{"formula": "SrCa2PbTe4", "sg": "No. 10", "xc": "PBEsol", "a-axis length [Å]": 7.859, "b-axis length [Å]": 4.538, "c lattice constant [Å]": 7.890, "volumetric mass density [g cm⁻³]": 5.540, "average distance from each atom to its closest neighbor [Å]": 3.184, "cell angle beta (conventional cell) [degrees]": 109.4}
{"formula": "CsH", "sg": "Pm-3m", "case": "+3% biaxial strain in the (111) plane", "xc": "PBEsol", "a-axis length [Å]": 3.781, "volumetric mass density [g cm⁻³]": 4.121, "average distance from each atom to its closest neighbor [Å]": 3.166, "minimum first-shell distance around H [Å]": 3.166, "maximum first-shell H–neighbour separation r_max [Å]": 3.310, "out-of-plane strain ε⊥ for the (111) orientation [%]": -2.008, "experiment": "unstrained CsH (Pm-3m): a = 3.82 Å (powder, 100 K); unstrained CsH (rock salt, Fm-3m): density = 3.41 g/cm³ (X-ray density)"}
{"formula": "Sc3As2Se", "sg": "P-3m1", "case": "+1% uniaxial strain along [11-20]", "xc": "r²SCAN", "a-axis length [Å]": 3.879, "c lattice constant [Å]": 9.479, "volumetric mass density [g cm⁻³]": 4.860, "average distance from each atom to its closest neighbor [Å]": 2.707, "minimum first-shell distance around Sc [Å]": 2.675, "maximum first-shell Sc–neighbour separation r_max [Å]": 2.822}
{"formula": "Ag12CuIn3", "sg": "No. 123", "case": "ε_[110] = +1.2%, uniaxial", "xc": "r²SCAN", "a-axis length [Å]": 4.176, "c lattice constant [Å]": 16.35, "volumetric mass density [g cm⁻³]": 9.914, "average distance from each atom to its closest neighbor [Å]": 2.885, "minimum first-shell distance around Cu [Å]": 2.799, "maximum first-shell Cu–neighbour separation r_max [Å]": 2.970}
{"formula": "C18H18Cl2N2O2", "sg": "No. 2", "case": "-3% biaxial strain parallel to (010)", "xc": "r2SCAN+D3(BJ)", "a-axis length [Å]": 4.075, "b-axis length [Å]": 8.919, "c lattice constant [Å]": 11.48, "volumetric mass density [g cm⁻³]": 1.539, "average distance from each atom to its closest neighbor [Å]": 1.138, "minimum first-shell distance around Cl [Å]": 1.741, "experiment": "C18H18Cl2N2O2 (P-1): a = 4.488, b = 8.785, c = 11.987 Å (295 K, on the paper's own axes)"}
{"formula": "zinc hexafluorotitanate (ZnTiF6)", "sg": "No. 225", "case": "P = 4 GPa", "xc": "HSE06", "a-axis length [Å]": 7.694, "volumetric mass density [g cm⁻³]": 3.314, "average distance from each atom to its closest neighbor [Å]": 1.870, "minimum first-shell distance around Zn [Å]": 1.995, "maximum first-shell Zn–neighbour separation r_max [Å]": 1.995, "ΔV/V [%]": -3.877}
{"formula": "NaCl-type zinc sulfide", "xc": "r²SCAN", "a-axis length [Å]": 5.064, "volumetric mass density [g cm⁻³]": 4.985, "average distance from each atom to its closest neighbor [Å]": 2.532, "minimum first-shell distance around Zn [Å]": 2.532, "maximum first-shell Zn–neighbour separation r_max [Å]": 2.532, "experiment": "ZnS (phase not stated): density = 4.04 g/cm³"}
{"formula": "YZrGe", "sg": "No. 139", "xc": "r²SCAN", "a-axis length [Å]": 4.153, "c lattice constant [Å]": 15.95, "volumetric mass density [g cm⁻³]": 6.101, "average distance from each atom to its closest neighbor [Å]": 2.970}
{"formula": "TaNi3", "sg": "No. 59", "xc": "r²SCAN", "a-axis length [Å]": 4.211, "b-axis length [Å]": 5.063, "c lattice constant [Å]": 4.509, "volumetric mass density [g cm⁻³]": 12.33, "average distance from each atom to its closest neighbor [Å]": 2.505, "minimum first-shell distance around Ta [Å]": 2.536, "experiment": "a = 4.25, b = 5.114, c = 4.542 Å (diffraction, on the paper's own axes)"}
{"formula": "SrPtGa6", "sg": "No. 123", "xc": "r²SCAN", "a-axis length [Å]": 4.388, "c lattice constant [Å]": 8.071, "volumetric mass density [g cm⁻³]": 7.493, "average distance from each atom to its closest neighbor [Å]": 2.651}
{"formula": "Cd3Zn2S2Te3", "sg": "Imm2", "xc": "r²SCAN", "a-axis length [Å]": 4.322, "b-axis length [Å]": 4.324, "c lattice constant [Å]": 30.26, "volumetric mass density [g cm⁻³]": 5.373, "average distance from each atom to its closest neighbor [Å]": 2.592}
{"formula": "WMoSe4", "sg": "No. 35", "xc": "r2SCAN+rVV10", "a-axis length [Å]": 3.316, "b-axis length [Å]": 13.35, "c lattice constant [Å]": 5.721, "volumetric mass density [g cm⁻³]": 7.811, "average distance from each atom to its closest neighbor [Å]": 2.530}